Computed values

## Al2InGa3AsN5 (No. 143)
PBE results
calculated VBM–CBM gap: 1.37 eV

## zirconium monosilicide (ZrSi) (No. 194)
RPBE results
remark: doubtful
average DOS within approximately ±0.2 eV of the Fermi level: 0.352 states/eV per atom

## LuAl3O6 (R3), neutral Al vacancy (site 2 of 3), 40-atom cell, from the pure elements
PBE results
formation energy: 11.14 eV

## (110) zincblende gallium monophosphide surface, slab thickness = 17.3 Å
PBE0@PBE results
VBM depth below vacuum: 6.08 eV
observed: ionisation energy 6.01 eV ((110) face)